Computed values

formula, symmetry, case, functional, result, experiment
(CH4N2)(C2N2S4), P1, -, r²SCAN+D4, energy of formation 0.13 eV/atom, -
Os2ReS4Cl3, I4/m, -, GGA-PBE, volume 32.5 Å³/atom, -
InTaO3, R3, -, r²SCAN, computed least direct gap 0.97 eV, -
Cs2Pa(O2)F5, P1, -, r²SCAN+rVV10, volume 18.5 Å³/atom, -
LiBa2InS4, Ama2, -, r²SCAN+rVV10, density 4.21 g/cm³; cohesive energy 4.36 eV/atom, -
CsGaS2-mC16, C2/c, -, r²SCAN+rVV10, density 3.67 g/cm³; energy above competing phases 27 meV/atom; cohesive energy 3.73 eV/atom, -
Eu3Ga2As4, C2/c, -, GGA-PBE, energy of formation -0.89 eV/atom, -
La3Cu3As4, C2/m, -, r²SCAN, volume 22.3 Å³/atom, -
Gd4Pt3Tl4, P-43m, -, r²SCAN, density 11.42 g/cm³; energy above competing phases 156 meV/atom; cohesive energy 4.42 eV/atom; states at Fermi level 0.73 per eV per atom, -
RbGe3AsS5, P1, -, r²SCAN+rVV10, net moment 0.00 μB/atom, -
NaBaP, P-62m, "gap: HSE06, wavelength: 589, thickness: 500", "r²SCAN+rVV10 with independent particles and HSE06's gap, where absorption reaches 1 per μm", photon energy at which absorption reaches 1 per μm 1.67 eV, -
rubidium trichloromanganate (RbMnCl3), Pnma, -, r²SCAN+U+rVV10, computed band gap 4.64 eV, -
CuC3NH4I, P-1, -, r²SCAN+rVV10, computed least direct gap 1.32 eV, -
Sr2AsF, Pmmn, -, r²SCAN, net moment 0.00 μB/atom, -
silver copper selenide (AgCuSe), C2/m, -, r²SCAN+rVV10, volume 19.1 Å³/atom, AgCuSe (Pmmn): volume 17.57 Å³/atom (diffraction)
RuSn2, I4/mcm, -, r²SCAN, mismatch between the filled Ru d states and palladium's 0.26 eV, -
monoclinic europium oxide hydroxide, -, -, r²SCAN+rVV10, density 6.58 g/cm³; energy above competing phases -29 meV/atom; cohesive energy 5.07 eV/atom, -
TiRhGa, P63/mmc, -, r²SCAN, net moment 0.00 μB/atom, -
MnI2·2H2O, Cm, -, r²SCAN+rVV10, energy of formation -0.95 eV/atom, MnI2(H2O)2 (phase not stated): formation enthalpy -201.4 kcal/mol (298 K)
MgVSiO4, Cmcm, -, r²SCAN+U, energy of formation -2.81 eV/atom, -
CsBe4As3, P4/mmm, -, r²SCAN+rVV10, net moment 0.00 μB/atom, -
NaCa4GaO6, C2/m, -, r²SCAN, energy of formation -2.75 eV/atom, -
cristobalite-type boron orthophosphate, I-4, gap: G0W0, the Bethe-Salpeter equation (on r²SCAN's bands), binding energy of the lowest singlet exciton by the Bethe-Salpeter equation 1.386 eV; height of the first bright exciton above the lowest singlet 676 meV; height of the lowest singlet exciton above the lowest triplet 457.4 meV, -
K3P, P63/mmc, start: r²SCAN, G₀W₀@r²SCAN, least direct gap by G0W0 from r2SCAN 1.17 eV; excess of the least direct gap over the band gap by G0W0 from r2SCAN 0.06 eV, -
Mo2Re2C3, P63/mmc, -, GGA-PBE, bulk modulus 371 GPa, -
LuPaPt2, P21/m, -, r²SCAN, energy of formation -1.21 eV/atom, -
CuNiS6, P2/m, -, r²SCAN+rVV10, size of the spin polarisation at Fermi level 15 %, -
K2BiBr6, P21/c, -, r²SCAN+rVV10, density 4.25 g/cm³; energy above competing phases 66 meV/atom; cohesive energy 2.70 eV/atom; states at Fermi level 0.69 per eV per atom, -
cobalt(IV) fluoride (CoF4), I-43m, -, r²SCAN+U, largest atomic moment 3.18 μB; magnetisation 0.74 T; lead of parallel spins over the best other order 7 meV per magnetic atom, -
K4BeSb2, R-3m, -, r²SCAN+rVV10, density 2.44 g/cm³; energy above competing phases 0 meV/atom; cohesive energy 2.36 eV/atom, -
Cu3Mn4IrO12, R-3, -, r²SCAN, density 6.98 g/cm³; energy above competing phases 99 meV/atom; cohesive energy 4.70 eV/atom; states at Fermi level 0.09 per eV per atom, -
KCuMnF6, Pccm, element: Mn, PBEsol+U+V (U and V by linear response), largest moment of an atom by PBEsol+U+V 3.21 μB, -